Computed values

Q: What does HSE06 give for Ba2ZnF6 (P-3m1) (+0.75% uniaxial strain along [0001])?
A: The theoretical energy gap is 8.3 eV.

Q: What does HSE06 give for TiVC2 (#160)?
A: The theoretical energy gap is 0.0 eV.

Q: What does PBEsol+SOC give for Co8N (#225) (+4.5% shear, axes [001] and [110])?
A: The theoretical energy gap is 0.0 eV.

Experimentally, ZnP2 (P41212) has a band gap of 2.21 eV (optical spectra).
Task: estimate the revPBE0 result for ZnP2 (I4122).
Answer: theoretical energy gap 2.4 eV